Calculated properties

According to HSEsol, BiClS (P3m1, #156) has a calculated smallest valence-to-conduction band gap at the same k-point of 2.278 eV. In the lab, BiClS (Pnma) shows a band gap of 1.89 eV (experimental value quoted from Springer Materials).
At the GW (G₀W₀@PBEsol) level, hexagonal WO3 (P6/mmm) (+1.12% shear strain between [1-100] and [0001]) shows a calculated smallest valence-to-conduction band gap at the same k-point of 2.152 eV. In the lab, unstrained WO3 (P21/c) shows a smallest direct gap of 3.5 eV (direct optical gap, photoelectrochemical).